Calculated properties

Ca3CdO4 (space group Cmmm)
functional: PET-OMAD-S (machine-learned potential)
min. optical phonon freq. at Γ (imag. as negative): 105.3 cm-1

Hg$_{3}$STe$_{2}$ (space group P3m1), in the Cd$_{3}$STe$_{2}$ lattice
functional: PBEsol
mean nearest-neighbor separation: 2.662 Å
mean bond length between the Hg site and its 4 nearest neighbours: 2.714 Å

tetragonal CsO2 (space group I4/mmm), -3.6% biaxial strain in the (001) plane, other dimensions held
functional: LDA
remark: without LO-TO splitting
highest optical phonon frequency at Γ: 1204 cm-1
experiment: unstrained CsO2 (I4/mmm): highest zone-centre phonon 1136 cm⁻¹ (single crystal, Raman)

TiSiO$_{4}$ (titanium orthosilicate) (space group Pmma), (001) in-plane biaxial strain of +2.25%
functional: PBE
total energy per atom referenced to zero strain: 5.641 meV per atom
half-trace of the in-plane stress tensor (compression negative): 1.966 GPa